DFT results

Q: What does BEEF-vdW give for monoclinic CoGeF₄ [C2/c, no. 15] (at a pressure of 3 GPa)?
A: The calculated band-gap energy is 0.91 eV.

Task: estimate the optB88-vdW result for Mg4Sn3 [Immm] (+5.4% shear strain between [100] and [010]).
Answer: N(E) within ~0.2 eV of EF 0.411 states/eV per atom, total energy per atom referenced to zero strain 2.367 meV/atom and shear stress component 0.592 GPa

Q: What does PET-OMat-S (machine-learned potential) give for rhombohedral hafnium vanadium oxide (Hf₃VO₈) [R3̄m, no. 166]?
A: The lowest ω_opt(Γ) (< 0 if imaginary) is 81.14 1/cm.

Task: estimate the HSE06 hybrid DFT result for cubic barium iridium oxide (Ba₂IrO₆) [Fm3̄m, no. 225] (under biaxial strain of +3% in the (110) plane) (remark: doubtful: the cells may be in different spin or electronic states, so their differences needn't come from the stated change).
Answer: N(E) within ~0.2 eV of EF 0.448 states/eV per atom, total energy per atom referenced to zero strain 6.370 meV/atom and mean biaxial stress (tension positive) 2.346 GPa

Task: estimate the r²SCAN+D3(BJ) result for triclinic C₁₂H₁₂Br₄CuN₂ [P1̄, no. 2] (at a pressure of 8 GPa).
Answer: atomic volume 9.5 Å³/atom
Measurements on C12H12Br4CuN2 (P-1) at ambient pressure find a volume of 12.62 Å³/atom (120 K, diffraction).

Q: What does HSE06 hybrid DFT give for orthorhombic manganese carbide (Mn₂C) [Pnnm, no. 58] (++−− spin pattern)?
A: The net magnetic moment μ is 0.00 μ_B/atom.

Task: estimate the optB88-vdW result for rhombohedral Pd₃SeS₅ [R3, no. 146] (under biaxial strain of -1% in the (0001) plane).
Answer: N(E) within ~0.2 eV of EF 0.325 states/eV per atom

Q: What does DFT-LDA give for trigonal In₂Ga₂PSb₃ [P3m1, no. 156]?
A: The atomic volume is 28.9 Å³/atom.

Task: estimate the HSE06 hybrid DFT result for orthorhombic iron palladium aluminum boride (Fe₂PdAl₂B₂) [Cmmm, no. 65].
Answer: net magnetic moment μ 0.54 μ_B/atom

Q: What does rev-vdW-DF2 give for alpha-PbO2-type SiO₂?
A: The calculated direct gap Eg,dir is 5.845 eV.
As measured, SiO2 (P42/mnm) has an optical gap of 8.75 eV (single crystal, 290 K, optical absorption threshold).

Task: estimate the HSE06 hybrid DFT result for monoclinic bismuth tungsten oxide (Bi₂WO₆) [C2/m, no. 12] (under biaxial strain of -3% in the (100) plane).
Answer: calculated direct gap Eg,dir 3.107 eV

Task: estimate the HSE06 hybrid DFT result for cubic intermetallic DyAgCu₄ [F4̄3m, no. 216] (remark: doubtful: the cells may be in different spin or electronic states, so their differences needn't come from the stated change).
Answer: N(E) within ~0.2 eV of EF 0.635 states/eV per atom, spin polarisation near the Fermi level -23.48 % and largest on-site spin moment 4.569 μB

Q: What does HSE06 hybrid DFT give for Li8ZrSnO8 [Amm2]?
A: The atomic volume is 10.5 Å³/atom.

Task: estimate the PET-OMAD-S (machine-learned potential) result for AsInS2 [R3m] (remark: doubtful: it relaxed to a cell whose proportions differ from the given one's by over 8%).
Answer: B0 36 GPa

Q: What does r²SCAN+rVV10 give for trigonal Sn₂Pb₂SeTe₃ [P3m1, no. 156]?
A: The atomic volume is 39.9 Å³/atom.

Task: estimate the rev-vdW-DF2 result for CuC2N3 [Cmcm] (+1% uniaxial strain along [001]).
Answer: total energy per atom referenced to zero strain 0.251 meV/atom and axial stress under uniaxial loading (tensile positive) 0.803 GPa

Task: estimate the r2SCAN meta-GGA result for orthorhombic Ti₂N₂S [Cmc2₁, no. 36] (+2% uniaxial deformation along [001]).
Answer: total energy per atom referenced to zero strain 1.971 meV/atom and axial stress under uniaxial loading (tensile positive) 1.803 GPa

Task: estimate the r2SCAN meta-GGA result for monoclinic Y₂O₃ [C2/m, no. 12] (at a pressure of 10 GPa).
Answer: effective mass of electrons 1.21 m₀

Q: What does optB86b-vdW give for Sn4SiGe3 [Pmm2]?
A: The N(E) within ~0.2 eV of EF is 0.119 states/eV per atom.

Q: What does PET-OMat-S (machine-learned potential) give for tetragonal intermetallic Mn₃CoGa₄ [P4/mmm, no. 123] (under biaxial strain of +1% in the (110) plane)?
A: The total energy per atom referenced to zero strain is 1.381 meV/atom and the mean biaxial stress (tension positive) is 1.665 GPa.

Q: What does r²SCAN+D3(BJ) give for trigonal Hf₂SnS₄Se₂ [P3m1, no. 156] (under biaxial strain of -0.75% in the (0001) plane)?
A: The atomic volume is 23.2 Å³/atom.

Task: estimate the HSE06 hybrid DFT result for monoclinic magnesium cadmium zinc telluride (Mg₂CdZnTe₄) [Cm, no. 8] (-1% uniaxial deformation along [001]).
Answer: effective mass of electrons 0.16 m₀

Q: What does r2SCAN meta-GGA give for monoclinic rubidium potassium telluride (RbKTe₅) [Cm, no. 8] (remark: doubtful)?
A: The one-third of the trace of the high-frequency dielectric tensor is 11.66 and the polarization-averaged long-wavelength refractive index is 3.415.

Q: What does CAM-B3LYP give for monoclinic Ga₂ScAl₃N₄P₂ [Cm, no. 8] (under biaxial strain of +2% in the (001) plane)?
A: The calculated direct gap Eg,dir is 3.815 eV.